First-principles data

rhombohedral Ru2PtNi (space group R3m), (11-20) surface, slab thickness = 8.0 Å / PBEsol / calculated band gap Eg 0.0 eV
tetragonal Ru4Au5 (space group I4/mmm) / r²SCAN / density of states within about 0.4 eV of the Fermi energy 1.011 states/eV per atom
wurtz-stannite MgCu2SiS4, chromium dopant on a silicon site, site fraction 1/4 / r2SCAN0 (remark: doubtful) / calculated largest energy gap near the Fermi level 1.951 eV; vs lab value: undoped MgCu2SiS4 (orthorhombic, Pmn21): band gap = 3.2 eV
cubic IrIn2 (space group Fm-3m) / PET-MAD-S 1.6 (machine-learned potential) / volume 22 Å³ per atom
CoPt2Ni2Si4, slab cut parallel to the (11-20) plane, around 8 Å in thickness / PBEsol / lattice constant a 6.733 Å / unit-cell edge length b 9.410 Å / nearest-neighbor distance averaged over all atoms 2.276 Å / distance between the outermost atomic planes 6.254 Å
rocksalt CrN, magnesium dopant on a chromium site, site fraction 1/16 / MS1 (remark: not the ground state; doubtful) / M_tot per cell 42.33 μB
tetragonal Pt2CuAl (space group P4/mmm), rhodium dopant on a platinum site, site fraction 1/16 / AM05 (remark: doubtful: it includes the strain energy of another functional's geometry) / substitutional energy 0.4 eV
rhombohedral Y8SiTe3Se3 (space group R-3m), neutral interstitial silicon, 30-site supercell, all Δμ = 0 relative to the elemental phases / HSE06 (remark: doubtful: it includes the strain energy of another functional's geometry) / E_form -2.7 eV
Sr2HfIrO6 (space group C2/m), neutral Sr interstitial, 30-atom cell / r²SCAN / maximum host-atom displacement 1.343 Å
orthorhombic BeB2C2 (space group Pmmn), neutral boron-on-carbon antisite defect (site 1 of 3), 40-site supercell, all Δμ = 0 relative to the elemental phases / PET-OMat-S (machine-learned potential) / E_form 2.3 eV
SrHgO2, slab cut parallel to the (11-20) plane, about 12 Å thick, with magnesium in place of the outermost mercury / r²SCAN / calculated band gap Eg 2.6 eV
trigonal CsCdTlCl6 (space group P312), (11-20) surface, slab thickness = 13.6 Å / r2SCAN+D3(BJ)-ATM / calculated band gap Eg 2.4 eV
hexagonal Hf2Se (space group P63/mmc) / PBEsol / density of states within about 0.2 eV of the Fermi energy 0.395 states/eV per atom
monoclinic Na2Cu2ZrS4 (space group C2/m), (001) surface, slab thickness = 13.0 Å / mBEEF / VBM depth below vacuum 3.0 eV
rhombohedral ordered HfAs0.5P0.5 (space group R3m), (11-20) surface, slab thickness = 7.3 Å / HSE06 / electron work function 4.0 eV
monoclinic Al8PAs3Sb4 (space group Pm), neutral vacancy on the antimony sublattice (site 4 of 4), 32-site supercell, all Δμ = 0 relative to the elemental phases / MACE-MPA-0 (machine-learned potential) / E_form 2.7 eV
tetragonal Nb5Se4 (space group I4/m), (101) surface, slab thickness = 9.7 Å / SG4 / density of states within about 0.2 eV of the Fermi energy 0.707 states/eV per atom
AgCu5 (space group Amm2), (110) surface, 4.4 Å film / HSE06 / calculated band gap Eg 0.0 eV
RbLiH2Cl4 (space group I222) / PBEsol / average electron effective mass 0.46 m₀
cubic MgLaCdIn (space group F-43m) / HSE06 / calculated band gap Eg 0.0 eV
corundum-type V2O3 (space group R-3c) / vdW-DF-cx / calculated band gap Eg 0.0 eV; vs lab value: V2O3 (C2/c): band gap = 0.6 eV (at an unstated temperature)
tetragonal CaAu2In2 (space group I4/mmm) / rMS-RPBEl (remark: doubtful: it includes the strain energy of another functional's geometry) / E_f -0.5 eV/atom
tetragonal LaCr2P2 (space group I4/mmm), (101) surface, slab thickness = 10.7 Å / HSE06 / density of states within about 0.2 eV of the Fermi energy 0.308 states/eV per atom / spin polarisation near the Fermi level -26.77 % / largest atomic spin magnetic moment 3.421 μB
SnC3Si12 (space group Fmm2) / PBEsol (remark: doubtful: the cell and its end members may not have kept one structure) / alloy formation enthalpy from the P-4m2 parent compounds CSi3 and SnSi3 87.25 meV per atom